Simulation summary

Co2NiAl [C2/m] by PET-OMat-S (machine-learned potential) -> formation energy from the elements -0.21 eV atom⁻¹
Sc2SeTe2 [R-3m] by DFT-LDA -> C33 66.06 GPa, C44 22.58 GPa, ν (Hill average) 0.221
BaSr2Mn10O17 [R-3m] by PBE+U -> formation energy from the elements -2.20 eV atom⁻¹
Li5ZrNAs2 [P4/mmm] by GGA-PBEsol (remark: doubtful: the k-mesh, or the interpolation on it, may be too coarse) -> density of states within about 0.2 eV of the Fermi energy 0.108 states/eV per atom
GeSi5 [P3m1], +2% biaxial strain in the (0001) plane by rSCAN -> computed bandgap energy 0.53 eV
LaScO3 [P3m1] by r²SCAN+rVV10 (remark: doubtful: it includes the strain energy of another functional's geometry) -> formation energy from the elements -3.71 eV atom⁻¹
PbGe2 [P-6m2] by PET-MAD-S 1.6 (machine-learned potential) -> formation energy from the elements 0.21 eV atom⁻¹
selenium (Se) [C2/m], pressure: 1.5 GPa by PBEsol+D3(BJ) (remark: doubtful) -> density of states within about 0.2 eV of the Fermi energy 0.143 states/eV per atom
Ga7BP8 [Pm] by GFN1-xTB (tight binding) -> lowest zone-center optical phonon frequency (negative if imaginary) 72.01 1/cm
Co3Ag3Sb2 [P4mm] by GGA-PBEsol -> lattice parameter a 3.957 Å, c 7.975 Å, density 9.893 g/cm^3, average nearest-neighbor distance ⟨dNN⟩ 2.630 Å
hcp zinc [P63/mmc] by r2SCAN meta-GGA -> density of states within about 0.2 eV of the Fermi energy 0.176 states/eV per atom, average vF 14.92 10⁵ m/s
HgTe [P3221] by GGA-PBE -> reciprocal of the direction-averaged inverse hole effective mass 0.644 m_e [experiment: HgTe (zinc blende, F-43m): hole mass = 0.42 m_e (single value)]
MgNi2Ga [Fm-3m] by PET-OMat-S (machine-learned potential) -> bulk modulus B 123 GPa
AuNiSn2 [P-6m2], biaxially strained by -1.2% in the (0001) plane by DFT-LDA -> density of states within about 0.2 eV of the Fermi energy 0.408 states/eV per atom
ZrGeTe [P4/nmm] by MACE-MPA-0 (machine-learned potential) (remark: doubtful: it relaxed to a cell whose proportions differ from the given one's by over 8%) -> C44 72.36 GPa, ν (Hill average) 0.198, longitudinal sound velocity vl (polycrystalline) 4.908 km/s, transverse elastic wave velocity in the polycrystal 3.011 km/s, Debye temperature ΘD from the average sound velocity 355.2 K
In4AlN2As3 [R3m] by PET-OMAD-S (machine-learned potential) (remark: without LO-TO splitting) -> highest-frequency Γ mode without LO–TO splitting 498 1/cm
ordered SnSSe0.75Te0.25 [P3m1], +2% strain along [11-20], no Poisson relaxation by DFT-LDA -> density of states within about 0.4 eV of the Fermi energy 0.171 states/eV per atom
Tl2CdGeTe4 [I-42m], under uniaxial strain of -2% in the [001] direction by GGA-PBE -> computed smallest direct gap 0.420 eV
Li2PdIn [F-43m], +2% strain along [111], no Poisson relaxation by GGA-PBEsol -> computed bandgap energy 0.00 eV
calcite-type gallium borate [R-3c], -1.5% strain along [1-100], no Poisson relaxation by HSE06@PBE -> computed bandgap energy 6.24 eV
silica (SiO2) [C2221], ε_biax = +2% in the (001) plane, all other strains zero by HSE06@PBE -> computed smallest direct gap 7.426 eV [experiment: unstrained SiO2 (P42/mnm): optical gap = 8.75 eV (single crystal, 290 K, optical absorption threshold)]
NbRuN2 [P-6] by GGA-PBEsol -> density 8.551 g/cm^3, average nearest-neighbor distance ⟨dNN⟩ 2.013 Å, lattice parameter a 5.114 Å, c 5.710 Å, mean distance between the niobium site and the 6 closest atoms 2.146 Å
ZrSnSe3Te, freestanding sheet by r²SCAN+rVV10+SOC (remark: doubtful) -> workfunction 5.49 eV
AlVTe4 [I-4] by GGA-PBEsol -> computed bandgap energy 0.00 eV